Compound  Symmetry  System  Theory  Remark  Result  experiment
WTaS₂Te₂  -  two-dimensional (2D) nanosheet  LDA  doubtful  work function 5.76 eV  -
Hf₈C₃N₃  C2/m, #12  +2% equibiaxial strain in (001)  LAK  -  computed band gap 0.00 eV  -
LaYCr2O6  R3  +2% uniaxial strain along [0001]  MACE-MPA-0 (machine-learned potential)  -  volume 12.1 Å³/atom  -
hafnium trisulphide  P2₁/m, #11  +1.5% equibiaxial strain in (001)  PBE+D3(BJ)  -  volume 20.3 Å³/atom  -
Ni₂HfSrSb₂  R3m, #160  -2% uniaxial strain parallel to [1-100]  SevenNet-0 (machine-learned potential)  -  energy relative to the unstrained cell 2.509 meV/atom; uniaxial stress, positive in tension -1.785 GPa  -
HfCo2  Fd-3m  on the lattice of TiCo2  PET-OMat-S (machine-learned potential)  -  lowest optical phonon at the zone centre (negative if imaginary) 126.6 cm⁻¹  -
InScYN₃  P-3m1, #164  ordering with P-3m1 symmetry, 33% of pairs unlike  PBEsol  -  density 6.371 g/cm³; mean distance to the nearest neighbour 2.308 Å; lattice constant a 3.319 Å; lattice constant c 15.89 Å  -
ordered Cd₀.₅Hg₀.₅S  R3m, #160  -2.4% equibiaxial strain in (0001)  HSE06@PBE  -  computed smallest direct gap 1.020 eV  -
Sc₂CdS₄  I-4, #82  -  PBE  -  static permittivity 9.0  -
AlGaO₃  Cm, #8  -2% equibiaxial strain in (100)  revPBE+D3(BJ)  -  computed smallest direct gap 3.251 eV  AlGaO3 (alloy, R-3c): band gap 6.45 eV (film, XPS energy-loss onset)
Na2AuInP2  P-4m2  -  MS2  -  energy of formation -0.25 eV/atom  -
ordered Cd₀.₅Zn₀.₅S  P-4m2, #115  -  PET-OMat-S+D3(BJ) (machine-learned potential)  -  volume 22.2 Å³/atom  -